Formula; Symmetry; System; Method; Remark; Static relative permittivity; lab value
Zn3SnS4; I-42m; -; PBEsol; -; 12.8; -
AuInS2; P4_2/m; -; PBEsol; -; 7.0; -
C4CdHgN4S4; I-4; -; PBEsol; -; 5.8; -
CsI2; C2/m; -; r2SCAN; -; 11.2; -
BeS2SeTeZn3; Amm2; -; PBEsol; -; 9.7; -
scheelite-type BaMoO4; -; +2.4% [100] uniaxial strain, lateral dimensions fixed; PBEsol; -; 10.6; unstrained BaMoO4 (I41/a): static permittivity 9.84 (microwave dielectric measurement)
AcBrS; P4/nmm; +2.4% [001] uniaxial strain, lateral dimensions fixed; PBEsol; -; 13.1; -
Ba3In2O6; I4/mmm; -; PBEsol; -; 28.6; -
Ba2AlIn3Se4Te4; Pm; -; PBEsol; -; 12.3; -
GaAlN2; Cm; +2.25% uniaxial strain along [100], other dimensions held; r2SCAN; -; 9.2; -
Br6MgSn; R-3; under biaxial strain of +1.5% in the (0001) plane; r2SCAN; -; 11.6; -
O8Sc4Sn; C2/m; -; r2SCAN; -; 14.5; -
AsAu2Cs2PRb2; Pm; -; r2SCAN; doubtful; 12.9; -
CaIO6RbSr; R3; at 10 GPa; PBEsol; -; 9.3; -
CsTlTeSe4; Cm; -; PBEsol; doubtful; 25.1; -
Mg3STe2; Cc; -; r2SCAN; -; 7.2; -
Br2Cl4Cs2Sn; I4/mmm; -; PBEsol; -; 6.6; -
Be2TeSe; Cmmm; -; r2SCAN; -; 7.8; -
F8MgY2; C2/m; +1.5% axial strain in the [010] direction; r2SCAN+D3(BJ)-ATM; -; 8.3; -
HMgPRa; P3m1; under biaxial strain of -0.5% in the (0001) plane; r2SCAN+D3(BJ); -; 13.6; -
GeHfO8Sn2; Cmm2; -; PBEsol; -; 16.0; -
KAgF2; P63/mmc; -; PBEsol; -; 9.3; -
Cd2MgS2Se2Zn; Pm; -; r2SCAN; -; 8.8; -
ZnTa2O6; P42/mnm; -3% uniaxial strain along [001]; r2SCAN; -; 36.0; unstrained ZnTa2O6 (Pbcn): static permittivity 38 (ceramic, at microwave frequency)